Calculated properties

| crystal | space group | observed | functional | average volume per atom [Å^3/atom] |
|---|---|---|---|---|
| FeSr2SbO6 | I4/m, #87 | - | r²SCAN+U | 12.5 |
| chalcopyrite CuTlS2 | - | volume 21.87 Å³/atom (diffraction) | r²SCAN | 22.3 |
| CuLuTe2 | P21/m, #11 | - | r²SCAN | 27.1 |
| FeLi2O3 | Cmc21, #36 | - | r²SCAN | 10.4 |